orthorhombic K<sub>2</sub>PdTe<sub>2</sub> (No. 71) by PET-OMat-S (machine-learned potential) → G<sub>H</sub> 9.70 GPa, Young's modulus E in the Hill approximation 25.48 GPa, Poisson's ratio (Hill) 0.313, aggregate compressional wave velocity V<sub>P</sub> 2.857 km s⁻¹, polycrystalline transverse sound velocity 1.491 km s⁻¹, Debye temperature derived from elastic moduli 154.1 K
triclinic ordered Mg<sub>0.8</sub>Zn<sub>0.2</sub>In (No. 2) by PET-OMat-S (machine-learned potential) → bulk modulus K 40 GPa
CsGaBiH (P3m1), (11-20) surface, 11.3 Å film by GGA-PBEsol → surface formation energy 0.34 J m-2
VSnSSe3 (Pm), sheet, 2 layers by BEEF-vdW (remark: doubtful) → spin polarization near E<sub>F</sub> 60.48 %
Cu10In5B5Se18Br2 (P1), middle pair by GGA-PBEsol → pair binding energy (negative = bound) -0.887 eV
PrBi2O4I (P4/mmm) by GGA-PBEsol → unit-cell edge length a 3.960 Å, unit-cell parameter c 9.444 Å [measured: a = 3.969, c = 9.619 Å (diffraction)]
tetragonal GdKTe<sub>4</sub> (100) (No. 125), slab thickness = 10.1 Å by r²SCAN → magnetic moment per atom 1.17 Bohr magnetons per atom
La2YIn3Se6 (C2/m) by SOGGA (remark: doubtful: it includes the strain energy of another functional's geometry) → ΔH<sub>f</sub> -1.23 eV/atom
monoclinic CuIrS<sub>2</sub> (100) (No. 12), slab thickness = 5.8 Å by HLE16 (remark: doubtful: the cells may differ in a second way, such as a distortion that only some of them made, so their differences needn't come from the stated change) → CBM depth below vacuum 3.82 eV
orthorhombic Ca<sub>2</sub>Ga<sub>4</sub>SiZn<sub>3</sub> (No. 21), Sn substituting for Ga (site 3 of 3), 1/12 substitution by GGA-PBEsol → substitutional energy 0.55 eV
tetragonal TeTi<sub>2</sub> (110) (No. 139), slab thickness = 12.3 Å by HSE → E<sub>vac</sub> − E<sub>F</sub> 3.54 eV
Pt2Pd5 (C2/m) by BEEF-vdW → N(E) within ~0.2 eV of E<sub>F</sub> 1.990 states/eV per atom
monoclinic LaNi<sub>4</sub>Y<sub>2</sub>Zn<sub>2</sub> (010) (No. 12), slab thickness = 8.2 Å by r²SCAN → avg. NN distance r<sub>NN</sub> 2.497 Å, geometric slab thickness excluding atomic radii 6.599 Å, separation of the closest pair of atoms 2.381 Å
monoclinic MgSe<sub>4</sub>TeZn<sub>4</sub> (010) (No. 8), slab thickness = 6.1 Å by GGA-PBEsol → ionization energy 5.60 eV
trigonal Hg<sub>5</sub>S<sub>6</sub>Zn (No. 156), Cd substituting for Hg (site 2 of 5), 1/20 substitution by HSE (remark: doubtful: it includes the strain energy of another functional's geometry) → substitutional energy -1.06 eV
tetragonal CuO<sub>6</sub>Ru<sub>2</sub> (No. 136), neutral Cu-on-Ru antisite, calculated in a cell of 36 atoms by HSE (remark: doubtful: the run may have ended in a false, metastable or unconverged electronic or spin state) → N(E) within ~0.4 eV of E<sub>F</sub> 0.384 states/eV per atom
rhombohedral Al<sub>2</sub>As<sub>5</sub>BIn<sub>2</sub> (No. 160), neutral In vacancy (site 2 of 2), 40-atom simulation cell, with respect to the elemental phases by TM (remark: doubtful: it includes the strain energy of another functional's geometry) → E<sub>form</sub> 2.07 eV
trigonal C<sub>6</sub>FeN<sub>6</sub>Sn<sub>2</sub> (No. 147) by HSE12s+SOC → CBM effective mass 1.45 m₀
TeSe2 (C2/m), sheet, 1 layer by MVS → computed lowest direct bandgap 2.457 eV
purple plague (AuAl<sub>2</sub>), (311)-oriented surface, slab thickness = 9.1 Å by r²SCAN+SOC → N(E) within ~0.2 eV of E<sub>F</sub> 0.441 states/eV per atom
monoclinic CaGaInMg<sub>5</sub> (No. 15) by rMS-RPBEl → ΔH<sub>f</sub> -0.17 eV/atom
tetragonal Mg<sub>3</sub>SnZn<sub>2</sub> (No. 123), neutral Zn-on-Sn antisite, 54-atom simulation cell, with respect to the elemental phases by HSE (remark: doubtful: it includes the strain energy of another functional's geometry) → E<sub>form</sub> 0.24 eV
tetragonal CIn<sub>2</sub>Ti<sub>4</sub> (001) (No. 141), slab thickness = 6.4 Å by GGA-PBEsol → E<sub>vac</sub> − E<sub>F</sub> 3.90 eV
ordered GaTe<sub>0.375</sub>Se<sub>0.625</sub>, sheet by HSE (remark: doubtful) → CBM depth below vacuum 3.77 eV
orthorhombic ordered Ta<sub>0.25</sub>Nb<sub>0.75</sub>W (No. 47) by HISS → bulk modulus K 263 GPa
monoclinic Ge<sub>3</sub>Si<sub>5</sub>Ti<sub>3</sub>Zr (No. 3), Ga substituting for Ge (next to 2 Ge, 7 Si, 3 Ti and 2 Zr), 1/9 substitution by GAM (remark: doubtful: it includes the strain energy of another functional's geometry) → substitutional energy 0.26 eV
W2TiMoSe8 (Pmm2) by GFN1-xTB (tight binding) (remark: doubtful: it relaxed to a cell whose proportions differ from the given one's by over 8%) → N(E) within ~0.4 eV of E<sub>F</sub> 0.430 states/eV per atom
hexagonal HfMnPd<sub>6</sub> (No. 194), Cr substituting for Mn, 25% Cr doping by r²SCAN (remark: doubtful: the run may have ended in a false, metastable or unconverged electronic or spin state) → N(E) within ~0.4 eV of E<sub>F</sub> 0.654 states/eV per atom, spin polarization near E<sub>F</sub> 6.23 %, total magnetic moment per cell 12.28 μ_B, largest local magnetic moment (spin contribution) 4.134 μ_B
Ag2La4HgSn (Pmmm) by MS0 → N(E) within ~0.4 eV of E<sub>F</sub> 0.883 states/eV per atom
KCrO2 (P63/mmc), neutral Cr vacancy, 32-atom cell by r²SCAN (remark: not the ground state) → total magnetic moment per cell 18 μ_B, largest local magnetic moment (spin contribution) 2.615 μ_B
monoclinic InS<sub>3</sub>Sb (No. 8) by r²SCAN+D3(BJ) → unit-cell edge length a 6.671 Å, b-axis length 3.850 Å, unit-cell parameter c 9.108 Å, calculated density 4.724 g/cm³, avg. NN distance r<sub>NN</sub> 2.626 Å, average distance d<sub>avg</sub> from S to the 3 nearest atoms 2.656 Å
orthorhombic InK<sub>2</sub>NaSb<sub>2</sub> (No. 64), neutral In vacancy, 24-atom simulation cell, with respect to the elemental phases by GGA-PBEsol → E<sub>form</sub> 2.76 eV